Computed values

[hybrid DFT (HSE06)] trigonal BiIrBr (P-3m1): calculated band gap E_g = 1.42 eV
[DFT (r2SCAN)] Heusler TmAg2In: density ρ = 10.18 g/cm3, energy above the lowest-energy combination of other phases = -28 meV atom⁻¹, density of states at the Fermi energy = 0.33 per eV per atom
[DFT (r2SCAN)] hexagonal europium(II) chloride fluoride (EuClF) (P-62m) (remark: the magnetic order is undecided): net magnetic moment μ = 2.33 Bohr magnetons per atom
[DFT (r2SCAN)] cubic barium iron tantalate (Ba2FeTaO6) (Fm-3m): volume per atom = 13.4 Å3/atom
[r2SCAN+rVV10] cubic CsK2Bi (Fm-3m): net magnetic moment μ = 0.00 Bohr magnetons per atom
[r2SCAN+D4] rhombohedral bismuth oxysulphide (Bi2O2S) (R-3): net magnetic moment μ = 0.00 Bohr magnetons per atom
[DFT (r2SCAN)] rhombohedral ScNbNi2Sn2 (R3m): density ρ = 7.44 g/cm3, crystal binding energy relative to isolated atoms = 4.90 eV atom⁻¹, density of states at the Fermi energy = 0.372 per eV per atom
[r2SCAN+U] triclinic Li3Co2(PO4)(P2O7) (P1), element: Li: hull distance of the fully Li-depleted structure = 107 meV atom⁻¹
[derived from the RPA on formation and cohesion (on PBEsol's orbitals)] BN (F-43m): formation energy per nitrogen atom in the random phase approximation = -2.55 eV
[G0W0@r2SCAN] hexagonal NaSrP (P-62m): calculated smallest vertical QP gap minus fundamental QP gap (G₀W₀ without e–h interaction) = 0.00 eV
[DFT (r2SCAN)] ScF3 (P-3m1): volume per atom = 11.9 Å3/atom [experiment: ScF3 (Pm-3m): volume = 16.15 Å³/atom (300 K, diffraction)]
[DD-r2SCANH with spin-orbit coupling] rhombohedral Ba2LaBiO6 (R-3): DD-r²SCANH E_g(min. direct) − E_g(fundamental) = 0.33 eV
[DFT (PBE)] rhombohedral CsScS2 (R-3m): calculated band gap E_g = 1.67 eV
[DFT (PBE)] Y3Mg2Ga3 (P63/mcm): volume per atom = 23.9 Å3/atom
[DFT (PBE)] orthorhombic lithium ditungstate (Li2W2O7) (Imm2): ΔH_f = -2.19 eV atom⁻¹
[hybrid DFT (HSE06)] tetragonal K2PtH2 (I4/mmm): calculated band gap E_g = 1.77 eV